First-principles data

rSCAN run on Zr4TaNbW2C8 (space group P-1) finished: calculated Eg = 0.00 eV
GGA-PBEsol run on Ba2TiZrO6 (space group Fm-3m), Sb substituting for Zr, 1 in 4 (remark: doubtful) finished: calculated largest energy gap near the Fermi level = 1.815 eV [expt.: undoped Ba2TiZrO6 (alloy, Pm-3m): band gap = 3.3 eV (diffuse reflectance)]
LDA run on titanium trisulfide (space group P2₁/m), neutral Ti vacancy, under -1% of biaxial strain in the (001) plane, 32-atom cell, Ti-rich (remark: doubtful: it includes the strain energy of another functional's geometry) finished: defect formation energy = 6.89 eV
PBE+D3(BJ) run on Mo2Se3Te (space group P3m1), neutral Te interstitial, 24-atom cell finished: greatest distance moved by any host atom = 2.824 angstrom
PBE+D3(BJ) run on ordered GaSe₀.₇₅S₀.₂₅ (space group P3m1), Br atom occupying a Se lattice site (site 1 of 3), 1 in 12 finished: lattice constant a = 3.745 angstrom, cell parameter along the c axis = 15.82 angstrom, average bond length at the dopant site (3 nearest neighbors) = 2.700 angstrom, per-atom volume change ΔV/V0 = 0.454 %
GGA-PBE run on orthorhombic PtSi (space group Pnma), (100) surface, 5.7 Å film finished: nearest-neighbor distance averaged over all atoms = 2.390 angstrom, film thickness measured between the outermost atomic centers = 4.610 angstrom, shortest interatomic distance = 2.372 angstrom
GGA-PBEsol run on Hf₈C₅ (space group R3̄m) finished: heat of formation = -0.82 eV/atom
GGA-PBEsol run on Tl2Ti2AsPSe10 (space group Cm) (remark: doubtful) finished: directional harmonic mean hole mass ⟨1/mh*⟩⁻¹ = 1.216 m_0
LDA run on Ti2N2O (space group Cmc21), (010) surface, 6.0 Å film finished: ionisation energy = 5.06 eV
PBE+D3(BJ) run on WMo2S3Se3 (space group Cm), sheet, 2 layers (remark: doubtful) finished: conduction band minimum below the vacuum level = 3.77 eV
LDA run on TaW5 (space group P2/m), (100) surface, 10.9 Å film finished: density of states N(E) averaged over approximately EF ± 0.2 eV = 0.780 states/eV per atom
LDA run on Y2ScInN4 (space group I4/mmm), neutral Y interstitial, 32-atom cell, from the pure elements (remark: doubtful: it includes the strain energy of another functional's geometry) finished: defect formation energy = 4.77 eV
GGA-PBE run on Hf₂GeSiO₈ (space group I4̄) finished: directional harmonic mean hole mass ⟨1/mh*⟩⁻¹ = 1.499 m_0
LDA run on YInAlN3 (space group P3m1) finished: calculated largest energy gap near the Fermi level = 1.495 eV, calculated energy of the lowest unoccupied state relative to the highest occupied state = 1.495 eV
PBE+D3 run on Cu2O (space group Pn-3m), (111) surface, 9.8 Å film finished: conduction band minimum below the vacuum level = 4.26 eV [expt.: Cu2O (cuprite, Pn-3m): electron affinity = 3.1 eV (300 K, approximate value)]
GGA-PBEsol run on rutile molybdenum dioxide (space group P4₂/mnm) finished: density of states N(E) averaged over approximately EF ± 0.2 eV = 0.315 states/eV per atom
GGA-PBEsol run on Ga₂Al₃NP₄ (space group Cm) (remark: doubtful) finished: electron effective mass = 0.46 m_0
WC run on Cd₂ZnHgSSe₃ (space group Pm), Sb atom occupying a Se lattice site (next to 1 Cd, 2 Hg and 1 Zn), 1 in 12 finished: substitution energy = 1.80 eV
PBE+D3(BJ) run on platinum(IV) sulfide (space group P3̄m1), nanosheet, 2 layers finished: conduction band minimum below the vacuum level = 4.76 eV
MACE-MPA-0 (machine-learned potential) run on Cs2NbSbO6 (space group Fm-3m) finished: V/N = 14.5 Å^3/atom
r²SCAN run on Ru₃Ga₄ (space group P1̄), Hg atom occupying a Ga lattice site (6-fold site), under -0.5% of biaxial strain in the (100) plane, 1 in 20 (remark: doubtful: it includes the strain energy of another functional's geometry) finished: substitution energy = 1.11 eV
GGA-PBEsol run on alpha-cadmium(II) sulfate finished: heat of formation = -1.44 eV/atom [expt.: formation enthalpy = -933.5 kJ/mol (298 K)]
GGA-PBE run on Hg2STe (space group R3m), (11-20) surface, 6.6 Å film finished: conduction band minimum below the vacuum level = 4.39 eV
r²SCAN run on Mn₂PdNi, (110)-oriented slab, about 8 Å thick (on the ordered crystal's own axes), with Co for the outermost Mn finished: density of states N(E) averaged over approximately EF ± 0.2 eV = 0.604 states/eV per atom, spin polarisation in the vicinity of the Fermi level = -43.13 %, max. atomic spin moment ms = 3.725 μB